{"formula": "bismuth copper oxysulfide", "sg": "P4/nmm", "measured": "band gap 1.07 eV (approximate)", "xc": "HSE06", "calculated band gap [eV]": 1.49}
{"formula": "rubidium hexafluorohafnate", "sg": "P-3m1", "xc": "HSE06", "calculated band gap [eV]": 9.29}
{"formula": "Hg2WSe2", "sg": "R3m", "xc": "HSEsol", "calculated band gap [eV]": 0.38}
{"formula": "C4H2S4", "sg": "P1", "xc": "rev-vdW-DF2", "calculated band gap [eV]": 0.39}
{"formula": "Be2NiHf", "sg": "Cmcm", "xc": "r²SCAN", "calculated band gap [eV]": 0.00}
{"formula": "P4S5I2", "sg": "P1", "xc": "r2SCAN+rVV10", "calculated band gap [eV]": 1.71}
{"formula": "Pb7TaS2", "sg": "P-3m1", "xc": "r2SCAN+rVV10", "calculated band gap [eV]": 0.00}
{"formula": "CrNaK2F6", "sg": "Fm-3m", "xc": "HSE06", "calculated band gap [eV]": 5.99}
{"formula": "Cs2H17", "sg": "Pmm2", "xc": "HSE06", "calculated band gap [eV]": 3.47}
{"formula": "Ca3K2Ge8", "sg": "P1", "xc": "r²SCAN", "calculated band gap [eV]": 1.30}
{"formula": "Co2NiGa", "sg": "I4/mmm", "xc": "r²SCAN", "calculated band gap [eV]": 0.00}
{"formula": "NaNb3O8", "sg": "C2/c", "xc": "r²SCAN", "calculated band gap [eV]": 3.38}
{"formula": "CdCa2Sb2", "sg": "Pnma", "xc": "HSE06", "calculated band gap [eV]": 0.78}
{"formula": "barium trisulfide", "sg": "P2_12_12", "measured": "BaS3 (P-421m): band gap 2.51 eV (nanostructure, diffuse reflectance)", "xc": "r2SCAN+rVV10", "calculated band gap [eV]": 1.24}
{"formula": "Ga4Mn", "sg": "Im-3m", "measured": "band gap 0 eV (a metal, no gap)", "xc": "r²SCAN", "calculated band gap [eV]": 0.00}
{"formula": "Na4MgMn3As4", "sg": "P-42m", "xc": "PBE", "calculated band gap [eV]": 0.27}
{"formula": "ScAuBa2O4", "sg": "P4/mmm", "xc": "HSE06", "calculated band gap [eV]": 3.04}
{"formula": "BaCa2Bi2", "sg": "P-3m1", "xc": "r2SCAN+rVV10", "calculated band gap [eV]": 1.40}
{"formula": "CoPd2F6", "sg": "P42/mnm", "xc": "r2SCAN+U", "calculated band gap [eV]": 1.70}
{"formula": "PbSbO2I", "sg": "C2/m", "measured": "PbSbO2I (alloy, I4/mmm): band gap 2.48 eV (UV/Vis diffuse reflectance)", "xc": "HSE06", "calculated band gap [eV]": 2.35}
{"formula": "CoCs2H5", "sg": "Fmm2", "xc": "r²SCAN", "calculated band gap [eV]": 0.41}
{"formula": "Be2LaH7", "sg": "R-3", "xc": "r²SCAN", "calculated band gap [eV]": 3.47}
{"formula": "Hg2CaI2", "sg": "P-3m1", "xc": "HSE06", "calculated band gap [eV]": 2.04}
{"formula": "Rb2TlLuP2O8", "sg": "P-3m1", "xc": "HSE06", "calculated band gap [eV]": 5.42}